Simulation summary

trigonal YScAu2Ge2(11-20) (space group P3m1), film 8.7 angstroms in thickness by HSE06 -> theoretical band-gap energy 0.2 eV
PtAg3, (11-20) thin film, ~8 Å thick ({110} of the parent cubic lattice) by HSEsol -> theoretical band-gap energy 0.0 eV
Ca4PtAu, (001) thin film, ca. 11 Å thick, in the ordered crystal's own setting, outermost Ca sites occupied by Cd by HSE06 -> theoretical band-gap energy 0.0 eV
Sr3Mn2NiO9 (space group P-3m1) by PBEsol -> theoretical band-gap energy 0.0 eV
Hf3Zr2C5 (space group I4/mmm), (110) surface, 6.9 Å film by PBEsol -> theoretical band-gap energy 0.0 eV
V2MoPd (space group P4/mmm) by r²SCAN+SOC -> theoretical band-gap energy 0.0 eV
Mo2VReS8 (space group Imm2) by r²SCAN+D3(BJ) -> theoretical band-gap energy 0.6 eV
Ta3NbC2N2 (space group P-6m2) by r²SCAN -> theoretical band-gap energy 0.0 eV
tetragonal HfAu5Zn4(110) (space group P4/mmm), film 8.8 angstroms in thickness by HSE06 -> theoretical band-gap energy 0.0 eV
orthorhombic MgIrLiZn (space group F222) by TM -> theoretical band-gap energy 0.0 eV
rhombohedral NbMo6 (space group R-3) by HSE12s -> theoretical band-gap energy 0.0 eV
monoclinic NiAgCu2Al6(010) (space group Cm), film 4.1 angstroms in thickness by HSE06 -> theoretical band-gap energy 0.0 eV
SrAg3Ga2 (space group C2/m), (110) surface, 4.1 Å film by r²SCAN+D4 -> theoretical band-gap energy 0.0 eV
rhombohedral AuBi2Sb(10-10) (space group R-3m), film 5.0 angstroms in thickness by EV93 -> theoretical band-gap energy 0.0 eV
monoclinic NbMo4SSe9 (space group Cm), freestanding sheet, 2 monolayers by r²SCAN -> theoretical band-gap energy 0.0 eV
tetragonal Fe9Se2S6 (space group I4/mmm) by HSE06 (remark: doubtful) -> theoretical band-gap energy 0.0 eV
trigonal RbK2I3 (space group P-3m1) by vdW-DF3-opt2 -> theoretical band-gap energy 3.6 eV
monoclinic Ba2Zn2Se3S (space group Pm) by HSE06 -> theoretical band-gap energy 3.0 eV
monoclinic CuP2(001) (space group P2_1/c), film 6.9 angstroms in thickness by r²SCAN -> theoretical band-gap energy 0.0 eV; vs experiment: bulk CuP2 (P21/c): band gap = 1.51 eV (optical absorption edge at room temperature)
D024 ZrPt3 (space group P63/mmc), (0001) surface, 6.9 Å film by HSE06 -> theoretical band-gap energy 0.0 eV
MnP-type IrSi(010), film 6.5 angstroms in thickness by HSE06 -> theoretical band-gap energy 0.0 eV
trigonal La3Sb2S (space group P-3m1) by BEEF-vdW -> theoretical band-gap energy 0.0 eV
tetragonal IrIn2O6(001) (space group P4_2/mnm), film 19.7 angstroms in thickness by HSE06 (remark: doubtful) -> theoretical band-gap energy 0.7 eV
Bi2SeO6 (space group Ccce), (110) surface, 10.7 Å film by rVV10 -> theoretical band-gap energy 2.8 eV